Simulation summary

We ran r²SCAN on TiCu6Ni (space group Pmm2) and found that its lattice constant a is 4.191 Å, its lattice constant b is 5.205 Å, its lattice constant c is 4.378 Å, its density is 8.482 g/cm³, its mean distance to the nearest neighbour is 2.499 Å and its mean distance from Ni to its 12 nearest neighbours is 2.546 Å.

When LiBeAs (P4/nmm) is measured, a = 3.749, c = 6.219 Å (X-ray diffraction). We ran PBE on LiBeAs (space group P4/nmm) and found that its lattice constant a is 3.754 Å and its lattice constant c is 6.216 Å.

We ran r²SCAN on Pb2SSe (space group R-3m) and found that its lattice constant a is 4.297 Å and its lattice constant c is 21.05 Å.

When substitutional aluminum on the nickel site (Al_Ni) in Ni4ZrAs2 (space group P42/mnm) (6.25% Al-doped) is calculated with PBEsol, the lattice constant a is 7.027 Å, the lattice constant c is 3.722 Å, the mean distance from the doped site to its 9 nearest neighbours is 2.484 Å and the change in volume per atom is 1.333 %.